{"compound": "SnGe3Se2S2", "space_group": "Pm", "system": "+3% biaxial strain in the (001) plane", "method": "rev-vdW-DF2", "effective mass of electrons [m_e]": 0.29}
{"compound": "fcc Co", "measured": "saturation moment per atom 1.7 μB (fcc, approximate value)", "method": "LDA", "net magnetization [Bohr magnetons per atom]": 1.49}
{"compound": "vacancy-ordered double perovskite Cs2TeCl6", "system": "-1% uniaxial strain along [110]", "measured": "unstrained Cs2TeCl6 (Fm-3m): volume 31.65 Å³/atom (diffraction)", "method": "LDA", "volume [Å^3/atom]": 28.6}
{"compound": "Sc5Al2N7", "space_group": "R-3m", "system": "+1% biaxial strain in the (0001) plane", "method": "PBE", "lattice strain Δd/d_0 of the (0001) planes [%]": -0.368}
{"compound": "HfSn2SiO8", "space_group": "Cmmm", "system": "+3% biaxial strain in the (001) plane", "method": "HSE06@PBE", "calculated direct gap E_g,dir [eV]": 3.712}
{"compound": "cuprite Cu2O", "system": "+1% uniaxial strain along [111]", "measured": "unstrained Cu2O (cuprite, Pn-3m): band gap 2.1 eV", "method": "WC", "calculated direct gap E_g,dir [eV]": 0.546}
{"compound": "Sc4C3N", "space_group": "Pm-3m", "method": "MACE-MPA-0 (machine-learned potential)", "bulk elastic modulus [GPa]": 154}
{"compound": "In3Li5O4", "space_group": "C2/m", "method": "SCAN", "electronic density of states near the Fermi level (within about 0.4 eV) [states/eV per atom]": 0.184}
{"compound": "KRbGe2O3", "space_group": "R-3m", "method": "LDA", "lowest zone-center optical phonon frequency (negative if imaginary) [cm^-1]": 62.03}
{"compound": "Al4PAs3", "space_group": "I-42m", "method": "PET-OMAD-S (machine-learned potential)", "lowest zone-center optical phonon frequency (negative if imaginary) [cm^-1]": 93.45}
{"compound": "PtAgCuAl", "space_group": "Pmmm", "method": "PBEsol", "electronic density of states near the Fermi level (within about 0.2 eV) [states/eV per atom]": 0.382, "Fermi velocity averaged over the Fermi surface [10⁵ m/s]": 6.925}
{"compound": "Ru5Pt3Ni2", "space_group": "P2/m", "method": "LDA", "remark": "doubtful", "electronic density of states near the Fermi level (within about 0.2 eV) [states/eV per atom]": 1.354}
{"compound": "RuCoSi4", "space_group": "R-3m", "system": "at 2.5 GPa", "method": "PBEsol", "electronic density of states near the Fermi level (within about 0.2 eV) [states/eV per atom]": 0.352}
{"compound": "Re2RuB2", "space_group": "P4/mbm", "method": "r2SCAN", "electronic density of states near the Fermi level (within about 0.2 eV) [states/eV per atom]": 0.558}
{"compound": "InGaO3", "space_group": "Pnma", "measured": "InGaO3 (β-Ga2O3 type, C2/m): band gap 3.3 eV (approximate)", "method": "PBEsol", "calculated band gap E_g [eV]": 1.77}
{"compound": "PbMg2SeTe2", "space_group": "Imm2", "system": "+2% uniaxial strain along [010]", "method": "SCAN", "effective mass of electrons [m_e]": 0.56}
{"compound": "GeBi2Se2Te2", "space_group": "Imm2", "method": "r2SCAN", "volume [Å^3/atom]": 31.8}
{"compound": "beta-Si3N4", "system": "started as P63/m", "measured": "formation enthalpy -828 kJ/mol, or -1.226 eV/atom (powder, 298.15 K, fluorine combustion calorimetry)", "method": "PBE+D2", "remark": "doubtful: it includes the strain energy of another functional's geometry", "ΔH_f [eV atom⁻¹]": -1.20}
{"compound": "Ni3Cu3Sn2", "space_group": "Pm", "system": "-3% uniaxial strain along [100]", "method": "PBE", "unit-cell parameter a [angstrom]": 4.421, "unit-cell edge length b [angstrom]": 4.357, "lattice parameter c [angstrom]": 5.656, "density [g/cm^3]": 9.208, "average distance from each atom to its closest neighbor [angstrom]": 2.565, "shortest bond length from Cu to its first coordination sphere [angstrom]": 2.538}
{"compound": "YSc2Al2N5", "space_group": "R3m", "method": "MACE-MPA-0+D3(BJ) (machine-learned potential)", "Hill shear modulus [GPa]": 133.8, "Young's modulus (Voigt–Reuss–Hill average) [GPa]": 331.3, "elastic constant C11 [GPa]": 406.8, "elastic constant C12 [GPa]": 139.4, "elastic constant C13 [GPa]": 95.56, "elastic constant C33 [GPa]": 422.6}
{"compound": "4H-SiC", "space_group": "P63mc", "system": "at 15 GPa", "measured": "SiC (27-layer polytype, R3m) at ambient pressure: volume 10.34 Å³/atom (diffraction)", "method": "CHGNet 0.3.0 (machine-learned potential)", "volume [Å^3/atom]": 9.8}
{"compound": "2H-WSe2", "measured": "smallest direct gap 1.73 eV (2H)", "method": "PBEsol", "calculated direct gap E_g,dir [eV]": 1.509}
{"compound": "CsNaF2", "space_group": "R-3m", "method": "PBEsol", "remark": "doubtful", "hole effective mass (harmonic mean over directions) [m_e]": 2.254}
{"compound": "Ti2NbN3", "space_group": "Immm", "method": "PET-MAD-S 1.6 (machine-learned potential)", "volume [Å^3/atom]": 9.9}
{"compound": "KClF4", "space_group": "I4/mcm", "method": "PBEsol+D3(BJ)", "remark": "doubtful: it includes the strain energy of another functional's geometry", "ΔH_f [eV atom⁻¹]": -1.57}
{"compound": "Fe2Pt3Ni3", "space_group": "P4mm", "system": "+2% biaxial strain in the (001) plane, other dimensions held", "method": "PBEsol", "electronic density of states near the Fermi level (within about 0.2 eV) [states/eV per atom]": 0.941, "spin polarization around the Fermi energy [%]": -54.05, "highest spin magnetic moment among all atomic sites [μB]": 3.090, "strain energy E_s [meV/atom]": 15.25, "average in-plane stress (σ_xx + σ_yy)/2 (tensile > 0) [GPa]": 9.488}
{"compound": "Y4PSe3", "space_group": "Pm-3m", "system": "on the lattice of Y4PTe3", "method": "SevenNet-l3i5 (machine-learned potential)", "Hill shear modulus [GPa]": 22.81, "Young's modulus (Voigt–Reuss–Hill average) [GPa]": 55.41, "elastic constant C11 [GPa]": 88.40, "elastic constant C12 [GPa]": 4.36, "elastic constant C44 [GPa]": 14.77}
{"compound": "Au", "space_group": "Fm-3m", "measured": "bulk modulus 167 GPa", "method": "MACE-MPA-0 (machine-learned potential)", "bulk elastic modulus [GPa]": 135}
{"compound": "GeBi2S2Te2", "system": "freestanding sheet", "method": "HSE06", "calculated band gap E_g [eV]": 1.26}
{"compound": "O3-NaNiO2", "space_group": "R-3m", "method": "RPBE", "net magnetization [Bohr magnetons per atom]": 0.25}
{"compound": "Ga5InAs6", "space_group": "P3m1", "method": "rev-vdW-DF2", "ΔH_f [eV atom⁻¹]": -0.28}
{"compound": "rock-salt RbH", "space_group": "Fm-3m", "measured": "band gap 4.91 eV (powder, optical transmission)", "method": "PBEsol", "calculated direct gap E_g,dir [eV]": 2.691}